Compound	Symmetry	System	experimental value	Theory	Remark	Highest Γ-point phonon frequency [1/cm]
SrAl2ZrO6	R32	-	-	rigid-ion Morse (force field)	without LO-TO splitting	903
Ga3PAs2	I-4m2	on the lattice of Al3PAs2	-	GGA-PBE	without LO-TO splitting	338
ordered Al0.25In0.75P	No. 215	-	-	r²SCAN	without LO-TO splitting	394
ordered Cu3Al0.5Ga0.5	No. 25	-	-	SevenNet-l3i5 (machine-learned potential)	without LO-TO splitting	286
Cu3Au-type PdAu3	-	ε_[001] = +1.5%, uniaxial	-	GGA-PBEsol	without LO-TO splitting	174
Ca2LaNbO6	No. 123	-	-	MACE-MPA-0 (machine-learned potential)	without LO-TO splitting	733
Pt2ZnSn	No. 216	at p = 8 GPa	-	GGA-PBEsol	without LO-TO splitting	178
B2NP	P-6m2	-	-	GFN1-xTB (tight binding)	doubtful: it relaxed to a cell whose proportions differ from the given one's by over 8%; without LO-TO splitting	1361
TiSnTe4	P2/m	-	-	r2SCAN+D3(BJ)-ATM	without LO-TO splitting	240
InAl2NAs2	No. 44	-	-	PET-OMat-S (machine-learned potential)	without LO-TO splitting	442
W2Mo2S7Se	No. 6	-	-	MACE-MPA-0+D3(BJ) (machine-learned potential)	without LO-TO splitting	461
ordered Zn0.5Hg0.5S	No. 115	-	-	SevenNet-0 (machine-learned potential)	without LO-TO splitting	275
wurtzite GaAs	P63mc	-	GaAs (P63mc): highest zone-centre phonon = 267 cm⁻¹ (nanostructure, Raman scattering at room temperature)	PBE+D3(BJ)	without LO-TO splitting	270
K4HF3	No. 123	-	-	GGA-PBEsol	without LO-TO splitting	716
HfTi2C3	I4/mmm	-	-	GGA-PBE	without LO-TO splitting	663
ZrGeO4	I-4m2	-	ZrGeO4 (I41/a): highest zone-centre phonon = 802 cm⁻¹ (powder, Raman spectroscopy)	rigid-ion Morse (force field)	doubtful: it relaxed to a cell whose proportions differ from the given one's by over 8%; without LO-TO splitting	981
CdHg3Se4	P-43m	-	-	r²SCAN	without LO-TO splitting	174
antimony sesquioxide (Sb2O3)	No. 164	-	Sb2O3 (Pccn): highest zone-centre phonon = 683.3 cm⁻¹ (powder, Raman)	r2SCAN+D4	without LO-TO splitting	466
GeS	R3m	-	-	MACE-MPA-0 (machine-learned potential)	without LO-TO splitting	202
Ba3BPO3	No. 194	(0001) plane strained biaxially by -1%	-	GGA-PBEsol	without LO-TO splitting	1199
half-Heusler HfNiSi	-	(001) plane strained biaxially by -0.75%	-	PW91	without LO-TO splitting	310
Ge2Si	No. 119	(001) plane strained biaxially by -1%	-	Tersoff (force field)	without LO-TO splitting	443
rock-salt lithium fluoride	-	(001) plane strained biaxially by +0.5%	unstrained LiF (Fm-3m): highest zone-centre phonon = 305.2 cm⁻¹	RPBE+D3	without LO-TO splitting	263
NaScPd6O8	No. 200	-	-	GGA-PBEsol	without LO-TO splitting	614
IrPt2NiSi4	Pm	-	-	PET-OMat-S (machine-learned potential)	without LO-TO splitting	446
GaAlPSb	No. 25	-	-	GGA-PBE	without LO-TO splitting	379
NbSiC2	No. 8	-	-	SevenNet-0 (machine-learned potential)	without LO-TO splitting	811
Hf2Ag	No. 139	-	-	AM05	without LO-TO splitting	163
Heusler TiNi2Al	-	-	-	GGA-PBEsol	without LO-TO splitting	329
GeSSe	No. 156	-	-	PBE+D3(BJ)	without LO-TO splitting	353
Al2SeS	P-6m2	-	-	PBE+D3(BJ)	without LO-TO splitting	483
ordered Hf0.5Zr0.5	No. 187	(0001) plane strained biaxially by -3%	-	GGA-PBEsol	without LO-TO splitting	145